PbAs4O12 (space group R-3); r2SCAN meta-GGA; shear modulus: 37 GPa; Young's modulus: 92 GPa
hexagonal BeCo$_{3}$Ta$_{2}$ (space group P6$_{3}$/mmc, no. 194); r2SCAN meta-GGA; largest atomic moment: 0.89 μB; magnetisation: 0.00 T; size of the spin polarisation at Fermi level: 0.00 %; lead of parallel spins over the best other order: -11 meV per magnetic atom
monoclinic B$_{11}$N$_{10}$ (space group P2/m, no. 10), spin-restricted; r2SCAN meta-GGA; calculated least direct gap: 2.17 eV
tetragonal NbTa(113) (space group P4/nmm, no. 129); r2SCAN meta-GGA; surface energy: 2.7 J/m²
orthorhombic AuNbRu (space group Pmma, no. 51); r2SCAN meta-GGA (remark: with spin-orbit coupling); energy above competing phases: 72 meV/atom
NaBa2La5Zn18Si6 (space group P4/mmm); r²SCAN+rVV10; density: 5.77 g/cm³; energy above competing phases: 87 meV/atom; cohesive energy: 3.08 eV/atom; states at Fermi level: 0.34 per eV per atom
cubic As$_{8}$Co$_{4}$Zr$_{7}$ (space group F$\bar{4}$3m, no. 216); r2SCAN meta-GGA; net magnetic moment: 0.0 μB per atom
AlBMo MAB phase; r2SCAN meta-GGA; shear modulus: 155 GPa; Young's modulus: 378 GPa [experimental value: shear modulus = 151.2 GPa (layered orthorhombic AlBMo, ceramic, 300 K, resonant ultrasound spectroscopy), Young's modulus = 372.9 GPa (layered orthorhombic AlBMo, ceramic, 300 K, resonant ultrasound spectroscopy)]
tetragonal Co$_{2}$MgO$_{14}$Sr$_{6}$W (space group P4/n, no. 85); r²SCAN+U; mass that the first step gives off as O2: 0.5 %
Sr2ThO4 (space group Pbam); r2SCAN meta-GGA; volume: 17 Å³ per atom
In6Ga7SbP14 (space group R3); r²SCANh; net magnetic moment: 0.0 μB per atom
cubic Au$_{2}$MgSc (space group Fm$\bar{3}$m, no. 225); r2SCAN meta-GGA; net magnetic moment: 0.0 μB per atom